| Formula | Space group | Case | Functional | Remark | Result | lab value |
|---|---|---|---|---|---|---|
| Li3Tl | Fm-3m | neutral O interstitial, 32-atom cell, Li-rich | BLYP | doubtful: it includes the strain energy of another functional's geometry | defect formation energy -3.94 eV | - |
| AgCu₃ | #129 | (100) surface, 5.5 Å thick film | r2SCAN | - | work function 4.41 eV | - |
| rock-salt YBi | #225 | - | PBEsol+SOC | - | calculated band gap 0.00 eV | band gap 0 eV (metallic, no gap) |
| Fe₂Pd₅ | #2 | substitutional aluminum impurity at the iron site, 1 out of 8 | TASK | - | density of states within about 0.4 eV of the Fermi level 0.571 states/eV per atom; spin polarisation near the Fermi level -55.74 %; net spin moment of the cell 28.97 μB; largest spin moment on one atom 3.592 μB | - |
| TaRuCoZn | F-43m | neutral Ta-on-Co antisite, 32-atom cell | PBEsol | - | density of states within about 0.4 eV of the Fermi level 0.450 states/eV per atom | - |
| AgAl | #227 | substitutional indium impurity at the aluminum site, 1 out of 16 | rMS-RPBEl | - | density of states within about 0.4 eV of the Fermi level 0.340 states/eV per atom | - |
| YbCuBi | #186 | (101̄0) surface, 4.0 Å thick film | r2SCAN | - | surface energy 0.85 J/m2 | - |
| β-PtO2 | Pnnm | neutral O vacancy, 24-atom cell | r2SCAN | - | mean outward shift of the defect site's first shell of neighbours -0.080 Å; largest shift of a host atom 0.085 Å | - |
| MgRhPdGa | #216 | neutral palladium-site vacancy, 32 atoms per supercell, pure elements as reference | OFR2 | - | defect formation energy 1.26 eV | - |
| RuZn4 | I4/m | (110) surface, 17.7 Å film | PBEsol | - | density of states within about 0.2 eV of the Fermi level 0.380 states/eV per atom | - |
| Ca₄Cu₈SiGeAs₆ | #121 | - | BEEF-vdW | - | density of states within about 0.4 eV of the Fermi level 0.289 states/eV per atom; energy of mixing from Ca2Cu4GeAs3 and Ca2Cu4SiAs3 in the P-4m2 structure -1.156 meV/atom | - |
| Zn₆S₃Se₂Te | #156 | - | B1WC | - | calculated widest gap near the Fermi level 1.149 eV; calculated gap between filled and empty levels 1.149 eV | - |
| ZrPtSe₂Te₂ | #164 | neutral tellurium-site vacancy, simulation box of 24 atoms | r2SCAN+D3(BJ) | - | mean outward shift of the defect site's first shell of neighbours 0.089 Å; largest shift of a host atom 0.089 Å | - |
| AuCu₅ | #189 | (101̄0) surface, 15.6 Å thick film | WC | doubtful | density of states within about 0.2 eV of the Fermi level 0.310 states/eV per atom | - |
| YTiVIr2 | F222 | - | HSE06 | - | volume 18.3 Å³/atom | - |
| Mn₃Ir | #221 | (111) surface, 4.1 Å thick film | HISS | - | calculated band gap 0.00 eV | bulk Mn3Ir (L12 (AuCu3 type), Pm-3m): band gap 0 eV (metallic, no gap) |
| BaVNiAsP | C2221 | - | optB88-vdW | - | net moment 0.20 μB/atom | - |
| MgAgPdAl₂ | #2 | - | PBEsol | - | energy of formation -0.39 eV/atom | - |
| Mg2SeTe | I-42d | - | r2SCAN | - | shear modulus (Hill average) 15.75 GPa; Young's modulus (Hill average) 42.19 GPa; elastic constant C11 55.88 GPa; elastic constant C12 37.61 GPa; elastic constant C13 37.63 GPa; elastic constant C33 55.70 GPa | - |
| Ti₃Ta₄NbC₄ | #156 | - | HSE06 | - | energy of formation -0.76 eV/atom | - |
| Ag₂InGaO₄ | #164 | - | PBEsol | - | calculated widest gap near the Fermi level 0.375 eV; calculated gap between filled and empty levels 0.375 eV | - |
| Rb₅Hg₁₉ | #87 | neutral rubidium-site vacancy (16-fold site), in the rubidium-rich limit, using a cell of 24 atoms | r2SCAN | - | defect formation energy 1.55 eV | - |
| FePt₆Ni₅ | #65 | - | r2SCAN | - | lattice constant a 3.836 Å; lattice constant b 11.49 Å; lattice constant c 7.211 Å | - |
| Zr₂TiGe₂ | #127 | (100) surface, 10.4 Å thick film | r2SCAN | - | work function 3.51 eV | - |